monoclinic CH8AsN3O4 [#14], P = 2 GPa
functional: r2SCAN+D3(BJ)
average volume per atom: 8.4 Å3/atom
expt.: CH8AsN3O4 (P21/c) at ambient pressure: volume 9.58 Å³/atom (295 K, diffraction)

tetragonal Bi2Sr5OS [#123]
functional: DSH
computed bandgap: 1.52 eV

hexagonal Zn3Li4 [#191]
functional: rMS-RPBEl
electronic density of states near the Fermi level (within about 0.2 eV): 0.333 states/eV per atom

monoclinic Hg3ZnBeTe5 [#6], biaxial ε_∥ = -2%, (001) plane
functional: HSE06
d_max from Hg to its first coordination shell: 2.807 Å
ε_⊥ (normal to the (001) plane): 1.388 %

tetragonal CSi4 [#141]
functional: PBEsol
elastic Debye temperature θ_D: 666.5 K

Ni5GaAs [P4/mmm]
functional: SevenNet-0 (machine-learned potential)
remark: without LO-TO splitting
maximum zone-center phonon frequency (no LO-TO splitting): 265 cm^-1

cubic MgSiCo2 [#225]
functional: HSEsol
computed bandgap: 0.00 eV

Na5CuO2Te [P4/mmm]
functional: MACE-MPA-0 (machine-learned potential)
formation energy per atom: -1.14 eV per atom